DFT results

When scandium monotelluride (P6_3/mmc) is calculated with r2SCAN, the lattice constant a is 4.131 Å, the lattice constant c is 13.75 Å, the density is 5.640 g/cm³, the mean distance to the nearest neighbour is 2.919 Å and the mean distance from Sc to its 6 nearest neighbours is 2.940 Å. Experiment gives it a = 4.097, c = 13.602 Å (293 K, diffraction). Experiment gives ScTe (hexagonal, P63/mmc) a density of 5.65 g/cm³ (298 K). We ran r2SCAN on InAu3Sb (Pmmn) and found that its lattice constant a is 3.930 Å, its lattice constant b is 5.638 Å, its lattice constant c is 9.676 Å, its density is 12.82 g/cm³, its mean distance to the nearest neighbour is 2.808 Å and its mean distance from Au to its 9 nearest neighbours is 2.931 Å.